Crystal, Symmetry, System, Theory, Cell volume per atom [Å3/atom], observed
Hg2Pb2STe3, #156, -, HSE06, 38, -
HLiS, #26, -, PBEsol, 15, volume = 15.81 Å³/atom (diffraction)
S3SeSn4, #38, at 3 GPa, r2SCAN+rVV10, 23, -
NpP, #187, -, SevenNet-0 (machine-learned potential), 23, -
AlNaSe4Si, #82, -, PBEsol, 27, -
BaPb2Te2Se, Immm, -, LDA, 34, -
TaAsP, P2/c, -0.8% uniaxial strain along [010], r2SCAN-L, 17, -
NOTi10, #2, +2% uniaxial strain along [001], r2SCAN, 15, -
Sb4TeSe3Br4, P3m1, -, rVV10, 31, -
CaOSZn, #186, -, PBEsol, 17, -
scheelite-type O4VY, -, -1.2% biaxial strain in the (100) plane, PBEsol, 11, unstrained O4VY (I41/amd): volume = 13.28 Å³/atom (diffraction)
Pb4SnS3Se2, I4/mmm, -1% uniaxial strain along [110], HSE06, 27, -
EuZn, #62, -, HSE12s, 32, EuZn (Pm-3m): volume = 27.61 Å³/atom (diffraction)
As3P2SbSc3Y3, #8, -, PET-MAD-S 1.6 (machine-learned potential), 23, -
MoNb2ReSe8, #156, -2% biaxial strain in the (0001) plane, rVV10, 21, -
Ta3WB3, R3m, -, PBEsol, 13, -